First-principles data

At the r2SCAN+rVV10 level, W2Mo2S5Te3 in P3m1 shows a VRH shear modulus G of 38.64 GPa, a polycrystalline Young's modulus (Hill) of 93.29 GPa, an elastic constant C11 of 198.1 GPa, an elastic constant C12 of 42.29 GPa, an elastic constant C13 of 12.08 GPa and an elastic constant C33 of 52.72 GPa. According to vdW-DF-C09, CrWSe6 in P4/nmm (remark: doubtful: it includes the strain energy of another functional's geometry) has a formation energy of 0.35 eV atom⁻¹. According to LDA, AlZnNiSc in F-43m has a formation energy of -0.53 eV atom⁻¹. At the LDA level, HfCs2Cl4Br2 in C2/m shows a V/N of 28.5 Å³ per atom. According to r²SCAN, chromium nitride in P6_3/mmc (-2% axial strain in the [1-100] direction) has a V/N of 7.9 Å³ per atom. As measured, unstrained CrN (Fm-3m) has a volume of 8.92 Å³/atom (diffraction). At the LDA (VWN) level, 2H-CuYO2 in P6_3/mmc shows an electron band mass of 0.72 m₀. At the GGA-PBEsol level, TcBa2Se4 in I4/mmm (+2.4% biaxial strain parallel to (100)) shows an electronic density of states near the Fermi level (within about 0.2 eV) of 0.609 states/eV per atom, a strain-induced change in total energy of 7.613 meV per atom and an avg. in-plane stress (+ = tension) of 1.930 GPa. At the TM level, MnMg3N2O in P4/mmm shows a V/N of 10.8 Å³ per atom. At the PET-OMat-S (machine-learned potential) level, Pd9CoMn2 in P4/mmm (remark: without LO-TO splitting) shows a top zone-centre optical mode of 210 cm⁻¹. At the r²SCAN level, Ba3CaCo2O8 in P-3m1 (remark: not the ground state) shows a largest atomic spin magnetic moment of 3.127 μ_B. According to r²SCAN, CuPt4NiCo4 in Cm (at 3 GPa) has a V/N of 12.8 Å³ per atom. According to r²SCAN, ordered Si2.5Ge0.5N4 in Cc has a computed band gap E_g of 4.80 eV. At the r2SCAN+D3(BJ)-ATM level, C6H4BrNO in P2_1/c (at 4 GPa) shows a V/N of 9.8 Å³ per atom. In experiments on C6H4BrNO (P21/c) at ambient pressure, the volume is 12.52 Å³/atom (290 K, diffraction). At the MACE-MPA-0 (machine-learned potential) level, ZnBa3Se4 in R-3c shows a bulk modulus B of 35 GPa. According to GGA-PBEsol, CaPdGe in P21/c has a lowest optical phonon frequency at Γ (imaginary shown as negative) of 53.93 cm⁻¹. At the MEAM (force field) level, Al2Fe3 in Fdd2 (-2.4% biaxial strain parallel to (010)) shows a strain-induced change in total energy of 11.25 meV per atom and an avg. in-plane stress (+ = tension) of -6.092 GPa. According to SCAN, ZrMgSe2 in P6_3/mmc has a computed direct gap E_g,dir of 1.062 eV. At the rev-vdW-DF2 level, ordered InTe0.5Se0.5 in P3m1 (17% unlike-species pairs, P3m1 ordering) shows a V/N of 32.9 Å³ per atom. According to GLLB-SC, an ultrathin sheet of indium monoselenide (uniaxial strain of +1.6% parallel to the shortest primitive vector) has a computed direct gap E_g,dir of 2.566 eV. At the BLYP+D3 level, ZnSnMg2O4 in P2/m shows an electron band mass of 0.68 m₀. According to r2SCAN+D3(BJ)-ATM, Sn2HfO4 in P42/mbc has a V/N of 17.0 Å³ per atom. According to rVV10, C14H18Ag2Cl4N2 in C2/m (+3% biaxial strain parallel to (001)) (remark: doubtful) has an orientationally averaged effective hole mass (harmonic average) of 2.937 m₀. At the r²SCAN level, WCa2SrN4 in Pmn2_1 shows an electron band mass of 0.80 m₀. According to GGA-PBEsol, Ba3La3LuO9 in R3 has a density of 6.444 g/cm^3, an avg. NN distance r_NN of 2.360 Å, an a-axis lattice constant of 6.208 Å, a length of lattice vector c of 26.58 Å and a mean distance d_avg of the 6 nearest atoms from the Lu site of 2.270 Å.